Computed values

magnesium niobium oxide Mg2NbO3 [C2/m, no. 12] | r2SCAN (remark: doubtful: a missing or small moment may come from starting with too little spin, or none) | theoretical band gap 0.00 eV
ScBN2 [Aem2, no. 39] | LDA | theoretical band gap 0.00 eV
Ru-Pt-Ni-Al compound Ru2PtNiAl4 [P4mm, no. 99] | HSE06 | theoretical band gap 0.00 eV
C22H14N2 [P2_1/c, no. 14], under 2 GPa | LDA | theoretical band gap 2.05 eV
Y2PdZnO6 [R-3] | HSE06 | theoretical band gap 3.37 eV
W2CrSe4Te2 [P3m1, no. 156], under biaxial strain of +1.5% in the (0001) plane, other dimensions fixed | GW (G0W0 from PBE) | theoretical band gap 0.63 eV
potassium silver chloride KAgCl3 [R-3c, no. 167], initial structure: R-3c | vdW-DF-C09 | theoretical band gap 0.00 eV
ordered Cu2Zn0.5Cd0.5SiS2Se2 [P1, no. 1], +0.5% strain applied along the [010] axis | HSE06 | theoretical band gap 1.98 eV
C5H5NO3S [P2_1/c, no. 14], under 6 GPa | r²SCAN+D3(BJ) | theoretical band gap 3.11 eV
C40H24S2 [P-1, no. 2], under 3 GPa | MN12-SX | theoretical band gap 0.95 eV; vs measured: C40H24S2 (P-1): optical gap = 1.81 eV (film, UV-vis absorption onset)
InGaTe3 [Cmc21] | HSE06+D3 | theoretical band gap 1.15 eV
chromium titanium hafnium nitride CrTi2HfN4 [R3m, no. 160], under 2 GPa | PBEsol | theoretical band gap 0.00 eV
stannite-type Cu2ZnGeSe4 | HSE06 | theoretical band gap 0.88 eV; vs measured: Cu2ZnGeSe4 (I-4): band gap = 1.38 eV (powder, diffuse reflectance)
barium fluoride BaF2 [P6_3/mmc, no. 194], under 4 GPa | r2SCAN | theoretical band gap 6.53 eV; vs measured: BaF2 (Fm-3m) at ambient pressure: band gap = 10.6 eV
zirconium arsenide Zr5As4 [P6_3/mcm, no. 193] | optB88-vdW | theoretical band gap 0.00 eV
AgCdHgBSe4 [I-4, no. 82], +1% strain applied along the [100] axis | evGW0@r²SCAN | theoretical band gap 0.72 eV
Pd3Pt2Fe3 [R-3m], on the lattice of Co3Pt2Fe3 | PBEsol+DMFT | theoretical band gap 0.00 eV
Mg3Ga2P4 [C2/c], at 6 GPa | HSE06 | theoretical band gap 1.23 eV
Cd3Hg3S4Te2 [P3m1, no. 156] | B3PW91 | theoretical band gap 0.22 eV
strontium lithium zinc antimonide Sr3Li2Zn2Sb4 [P-3m1, no. 164] | r2SCAN | theoretical band gap 0.00 eV
ordered Hf0.6Ti0.4SSe [Cm, no. 8], -2% biaxial strain parallel to (010) | BEEF-vdW (remark: doubtful: the gap is so narrow that the bands may be crossed or inverted) | theoretical band gap 0.13 eV
B1 TaC, +1.6% uniaxial deformation along [110], cell otherwise fixed | HSE06 | theoretical band gap 0.00 eV
Ta3Al4 [Immm] | r2SCAN | theoretical band gap 0.00 eV
indium manganese vanadium fluoride InMnVF6 [P312, no. 149], -1.2% strain applied along the [11-20] axis | r2SCAN | theoretical band gap 0.93 eV
2H-CuCrO2, +1.5% biaxial strain parallel to (0001) | M11 | theoretical band gap 8.97 eV; vs measured: unstrained CuCrO2 (R-3m): band gap = 3.2 eV
ordered Mg0.6Zn0.3Hg0.1S0.2Te0.8 [Cm, no. 8], -2% biaxial strain parallel to (100) | DD-r²SCANH+SOC | theoretical band gap 1.27 eV
AgF2H [R-3m, no. 166], -1% biaxial strain parallel to (0001) | HSE06 | theoretical band gap 3.51 eV
LiBC4N4 [P-43m, no. 215] | HSE06 | theoretical band gap 8.07 eV
copper chloride CuCl2, isolated sheet | PBEsol | theoretical band gap 0.00 eV
copper tin phosphide Cu2SnP2 [I-42d, no. 122] | PBEsol+D3+SOC | theoretical band gap 0.00 eV
nickel lead hydride NiPbH6 [R-3m, no. 166] | revPBE0 | theoretical band gap 3.82 eV
Bi2S2Te [R3m, no. 160] | LDA | theoretical band gap 0.44 eV